| formula | space group | functional | remark | calculated energy band gap [eV] | measured |
|---|---|---|---|---|---|
| Ni4P3S5 | R3 | hybrid DFT (HSE06) | - | 0.0 | - |
| Eu$_{2}$Mg(BO$_{3}$)$_{2}$ | C2/m | hybrid DFT (HSE06) | - | 2.6 | - |
| Mg$_{5}$AuIn$_{2}$ | Pbam | DFT (r2SCAN) | - | 0.0 | - |
| ordered KIn$_{0.5}$Ga$_{0.5}$Br$_{2}$ | P2/m | hybrid DFT (HSE06) | - | 3.3 | - |
| Li4Sm3HoSe8 | R-3m | hybrid DFT (HSE06) | 4f levels left out | 2.2 | - |
| Rb2NpO4(O2) | Immm | DFT (r2SCAN) | - | 0.9 | - |
| BaNiPuS$_{4}$ | P$\bar{1}$ | hybrid DFT (HSE06) | - | 0.8 | - |
| Sr$_{2}$MnN$_{3}$ | P$\bar{1}$ | DFT (r2SCAN) | - | 0.6 | - |
| C$_{10}$H$_{13}$ClO$_{2}$ | P2$_{1}$ | hybrid DFT (HSE06) | - | 4.7 | - |
| CsKPdF6 | P3m1 | hybrid DFT (HSE06) | - | 4.6 | - |
| orthorhombic HoMnO$_{3}$ | - | r2SCAN+U | 4f levels left out | 0.5 | HoMnO3 (P63cm): optical gap 1.35 eV (powder, absorption edge) |
| KLiS | P6$_{3}$/mmc | hybrid DFT (HSE06) | - | 3.8 | - |